Pt3TeSe5 [P3m1, #156] / r2SCAN+D3(BJ) (remark: without LO-TO splitting) / highest zone-center phonon frequency 226 cm-1
K2S2O5 [P2_1/m, #11], biaxial ε_∥ = -0.75%, (001) plane / DFT-PBEsol / volume 17.6 Å³/atom; vs expt.: unstrained K2S2O5 (P21/m): volume 17.50 Å³/atom (diffraction)